Simulation summary

Compound	Symmetry	Method	Volume [Å^3/atom]	measured
DyPd₂Tl	Fm-3m, #225	r²SCAN	19.5	-
NaPSe2	Pm	r²SCANh	24.8	-
BaAgPS₄	I-4, #82	r²SCAN	25.2	-
Ba₄PtCd₃	Im-3m, #229	r²SCAN+rVV10	33.7	-
NaBaOsH₇	C222₁, #20	r²SCAN	12.7	-
Cd₅Te₄Cl₂	C2, #5	r²SCAN+rVV10	31.7	-
Au3Cd	I4/mmm	r²SCAN	18.0	Au3Cd (P4/mmm): volume 17.46 Å³/atom (diffraction)
PdAu₃Hg₂Tl	R-3m, #166	PBE	21.5	-
La2Yb2Sb3	I-4	r²SCAN	31.1	-
1T-hafnium ditelluride	P-3m1, #164	r²SCAN+rVV10	30.9	-
CaBeB₂O₅	P2₁/c, #14	r²SCAN	9.1	volume 9.16 Å³/atom (diffraction)
ThPt4Ge12	Im-3	r²SCAN	18.9	-
two-layer pseudowollastonite (calcium metasilicate)	-	r²SCAN	13.2	volume 13.27 Å³/atom (diffraction)
Na₂CuNbS₄	P-42m, #111	r²SCAN	32.8	-
Y2PSe	I41/amd	r²SCAN	23.4	-
Li₃AgCr₂O₈	C2, #5	r²SCAN	12.1	-